DFT results

HSE06 gives orthorhombic Mg3WAs3 (magnesium tungsten arsenide) in Cmcm, No. 63 a formation energy per atom of -0.1 eV per atom. r2SCAN gives orthorhombic Sr2Ta2O7 (strontium pyrotantalate) in Cmcm, No. 63 (pressure: 15 GPa) a cell volume per atom of 13 Å^3/atom. As measured, Sr2Ta2O7 (Cmc21) at ambient pressure has a volume of 13.84 Å³/atom (diffraction). PBEsol predicts that TaWV2C4 in P3m1 has a compression modulus of 325 GPa. rVV10 predicts that trigonal HfTiSe2Te2 in P3m1, No. 156 has a compression modulus of 32 GPa. PET-OMAD-S (machine-learned potential) predicts that NaRbTe in F-43m has a lowest q = 0 optical phonon frequency ν_opt (minus sign if imaginary) of 97.29 cm-1. PET-MAD-S 1.6 (machine-learned potential) predicts that tetragonal Li2ZnGeTe4 in I-42m, No. 121 has a compression modulus of 30 GPa. PBEsol gives cubic V-Fe-Co-Ga compound VFeCoGa in F-43m, No. 216 (under biaxial strain of -1.6% in the (001) plane) a lowest q = 0 optical phonon frequency ν_opt (minus sign if imaginary) of 193.4 cm-1. PET-OMat-S (machine-learned potential) predicts that hexagonal BaNiCuSi (barium nickel copper silicide) in P-6m2, No. 187 (remark: without LO-TO splitting) has a highest-frequency Γ mode without LO–TO splitting of 321 cm-1. r2SCAN gives tetragonal Ta-In compound Ta3In in P4/mmm, No. 123 (+1.6% uniaxial strain parallel to [001]) a room-temperature resistivity of 28 μΩ·cm. MS-PBEl predicts that tetragonal Ir-Cu-Al compound IrCuAl4 in I422, No. 97 has an electronic DOS in a window of about ±0.2 eV centered on the Fermi energy of 0.361 states/eV per atom. r²SCAN+D3(BJ)+SOC gives NbSn2 in I4/mcm a formation energy per atom of -0.1 eV per atom. PBEsol predicts that tetragonal In2S2Se in I4_1md, No. 109 has a modulus of rigidity (Hill average) of 10.59 GPa, a VRH-averaged elastic modulus E of 26.49 GPa, an elastic constant C11 of 39.15 GPa, an elastic constant C12 of 6.97 GPa, an elastic constant C13 of 8.50 GPa and an elastic constant C33 of 33.06 GPa. PBEsol gives trigonal Hg3Zn5S5Se3 in P3m1, No. 156 (remark: without LO-TO splitting) a highest-frequency Γ mode without LO–TO splitting of 323 cm-1. r²SCAN+rVV10 predicts that orthorhombic Ti-Zn-Ni compound TiZnNi6 in Cmmm, No. 65 has a cell volume per atom of 11 Å^3/atom. LDA gives tetragonal Ta-Ag-Co compound TaAgCo2 in P4/mmm, No. 123 (at the lattice parameters of TaAgAl2) an electronic DOS in a window of about ±0.2 eV centered on the Fermi energy of 1.097 states/eV per atom and an average vF of 3.483 10⁵ m/s. rVV10 predicts that monoclinic HfSnSe4 (hafnium tin selenide) in C2/m, No. 12 (at the lattice parameters of HfSnS4) has an electronic DOS in a window of about ±0.2 eV centered on the Fermi energy of 0.265 states/eV per atom.